Calculated properties

Q: What does PBE give for orthorhombic Fe$_{2}$CoNi (#47)?
A: The D(E) averaged from about 0.4 eV below to about 0.4 eV above E$_{F}$ is 1.095 states/eV per atom, the spin polarization near E$_{F}$ is -28.65 % and the largest atomic spin magnetic moment is 2.531 μB.

Task: estimate the r2SCAN result for a substitutional Mo impurity at the Al site (MoAl) in CsCl-type AlRh (25% Mo).
Answer: D(E) averaged from about 0.4 eV below to about 0.4 eV above E$_{F}$ 0.627 states/eV per atom, spin polarization near E$_{F}$ 57.10 %, net μ$_{spin}$ per cell 2.671 μB and largest atomic spin magnetic moment 1.480 μB

Task: estimate the PBEsol result for a neutral Ni-on-Co antisite (NiCo) in orthorhombic CoNiSi$_{2}$ (#25) (32-atom cell).
Answer: D(E) averaged from about 0.4 eV below to about 0.4 eV above E$_{F}$ 0.358 states/eV per atom, spin polarization near E$_{F}$ -6.95 %, net μ$_{spin}$ per cell 0.826 μB and largest atomic spin magnetic moment 0.292 μB

Q: What does LDA give for P substituting for Te (site 4 of 5) in Y2Te5 (P21/m) (1 in 20)?
A: The D(E) averaged from about 0.4 eV below to about 0.4 eV above E$_{F}$ is 0.275 states/eV per atom.

Experiment gives BiSI (Pnma) a volume of 29.62 Å³/atom (diffraction).
Q: What does PBE+D3(BJ) give for demicheleite-(I) (bismuth sulfoiodide)?
A: The V/N is 30 Å³ per atom.

Q: What does GFN1-xTB (tight binding) give for V substituting for W (next to 6 S) in W2S3Se (P3m1) (under +1% of biaxial strain in the (0001) plane, 1 in 8)?
A: The calculated largest E$_{g}$ near the Fermi energy is 0.584 eV and the calculated occupied-unoccupied gap is 0.000 eV.

In experiments on MgO (Fm-3m), the ionisation energy is 6.7 eV (MIES).
Q: What does PBEsol give for the (110) surface of MgO (F-43m) (6.5 Å film)?
A: The valence band maximum below the vacuum level is 5.6 eV.

Q: What does MACE-MPA-0 (machine-learned potential) give for tetragonal Ta$_{2}$Se(100) (#129) (5.0 Å film)?
A: The surface energy is 1.6 J/m^2.

Task: estimate the PBEsol result for a substitutional Al impurity at the Ge site (AlGe) in rhombohedral GeSb$_{2}$Te$_{4}$ (GST124) (#166) (1 in 4) (remark: doubtful).
Answer: energy of substitution -0.6 eV

Q: What does PBEsol give for hexagonal KMgSb (#186)?
A: The a-axis length is 4.803 Å and the c-axis lattice parameter is 11.65 Å.

Task: estimate the PBE result for trigonal ordered In$_{0.5}$Ga$_{0.5}$P$_{0.5}$As$_{0.5}$(11-20) (#156) (4.1 Å film).
Answer: mean NN distance 2.400 Å, film thickness (nucleus to nucleus) 2.540 Å and shortest nearest-neighbor distance 2.331 Å

Q: What does PBEsol give for Mg6ZnO7 (R-3m)?
A: The calculated largest E$_{g}$ near the Fermi energy is 3.274 eV and the calculated occupied-unoccupied gap is 3.274 eV.